Computed values

crystal; symmetry; system; observed; functional; result
SrPbH2O2ClBr; P3m1; +0.8% uniaxial strain along [11-20]; -; DFT-HSE06; "computed minimum direct energy gap 4.806 eV; harmonic mean of the directional hole effective masses 1.757 m_0; total energy per atom referenced to zero strain 0.135 meV/atom; longitudinal stress in uniaxial tension (+) or compression (−) 0.341 GPa"
rhombohedral MgLa2SiO6; R-3; -; -; RS-DDH; computed minimum direct energy gap 6.208 eV
N-Nb2O5; C2/m; -1.2% biaxial strain in the (001) plane; unstrained Nb2O5 (orthorhombic T-phase, Pbam): band gap 3.42 eV (powder, UV-vis spectroscopy); DFT-HSE06; "computed minimum direct energy gap 3.675 eV; total energy per atom referenced to zero strain 5.448 meV/atom; ⟨σ∥⟩ (tension positive) -5.242 GPa"
zinc-blende CdS; F-43m; -; band gap 2.4 eV (sphalerite); GW (G₀W₀@PBE); computed minimum direct energy gap 1.921 eV
rhombohedral ordered GeS0.25Te0.75; R3m; +1% biaxial strain in the (0001) plane; -; rSCAN; computed minimum direct energy gap 0.245 eV
monoclinic Mg3Y2LuN3O3; C2/m; -; -; DFT-HSE06; "computed minimum direct energy gap 2.159 eV; harmonic mean of the directional hole effective masses 0.351 m_0"
tetragonal ordered Mg0.4Cd0.6Te; I-4m2; -; Mg0.4Cd0.6Te (alloy, F-43m): band gap 2.35 eV (film, 5 K); mBEEF; computed minimum direct energy gap 1.846 eV
monoclinic C8H10Sb2; P21/c; -; -; HISS; "computed minimum direct energy gap 0.370 eV; harmonic mean of the directional hole effective masses 0.664 m_0"
SnAs2O7; P63/m; -; -; DFT-HSE06; computed minimum direct energy gap 4.615 eV
PbBeZn2S4; P3m1; on the lattice of PbBeZn2Se4; -; r2SCANh; computed minimum direct energy gap 1.787 eV
Al5CuSe6S2; R3m; -; -; DFT-PBEsol; computed minimum direct energy gap 0.922 eV
monoclinic C2P2O6Te2; C2/c; at 6 GPa; -; DFT (LDA); computed minimum direct energy gap 1.591 eV
tetragonal TiGeO4; I-4; -; -; DFT-HSE06; "computed minimum direct energy gap 6.345 eV; 50th-percentile optical transition energy 10.29 eV"
monoclinic Sr5CaO6; C2/m; -3% biaxial strain in the (010) plane; -; PBEsol+D3(BJ); computed minimum direct energy gap 3.240 eV
cubic Rb2CdZnF6; Fm-3m; -; -; MN12-SX; computed minimum direct energy gap 5.517 eV
monoclinic SrBiO3; -; +2.25% shear strain between [100] and [010]; -; MS1; computed minimum direct energy gap 1.445 eV
monoclinic C12H4Cl4S4; P21/c; at 4 GPa; -; DFT (LDA); computed minimum direct energy gap 2.070 eV
monoclinic ordered TiSe2.5S0.5; Pm; -; -; r2SCAN+rVV10; computed minimum direct energy gap 0.303 eV
rhombohedral Ag3TaSSe3; R3m; -2% biaxial strain in the (11-20) plane; -; DFT (LDA); computed minimum direct energy gap 2.058 eV
trigonal MgBe2Zn3Te6; P3m1; -; -; HLE16; computed minimum direct energy gap 2.518 eV
cubic Sr2NCl; Fd-3m; -; -; r2SCANh; computed minimum direct energy gap 2.295 eV
monoclinic SnSO3; P21/m; on the lattice of PbSO3; -; TPSS; computed minimum direct energy gap 2.832 eV
tetragonal HfSiO4; I41/amd; +0.5% uniaxial strain along [001]; -; AM05; computed minimum direct energy gap 5.762 eV
Ruddlesden-Popper Ba2ZrO4; -; +3% shear strain between [001] and [100]; -; DFT-r2SCAN; computed minimum direct energy gap 3.735 eV
orthorhombic In5GaAs3Sb3; Pmm2; -0.75% biaxial strain in the (100) plane; -; DFT-HSE06; computed minimum direct energy gap 0.230 eV
rhombohedral Pb7Se5Te2; R3m; -; -; DFT-r2SCAN; computed minimum direct energy gap 1.375 eV
orthorhombic InAl3P3As; Pmm2; -; -; DFT-PBEsol; computed minimum direct energy gap 1.425 eV
alpha-Al4SiC4; -; -2% biaxial strain in the (0001) plane; unstrained Al4SiC4 (hexagonal wurtzite-type Al4SiC4, P63mc): smallest direct gap 3.2 eV (phase modulated spectroscopic ellipsometry); CAM-B3LYP; computed minimum direct energy gap 5.933 eV
rhombohedral InGa3Sb3As; R3m; -; -; DFT-HSE06; computed minimum direct energy gap 0.550 eV
triclinic C4H4TlI3N2; P-1; at 2 GPa; -; rVV10; computed minimum direct energy gap 1.156 eV
trigonal HfPt2SSe5; P3m1; -; -; MN12-SX; computed minimum direct energy gap 1.553 eV
hexagonal NaGaO2; P63/mmc; -; -; DFT-PBEsol; computed minimum direct energy gap 1.377 eV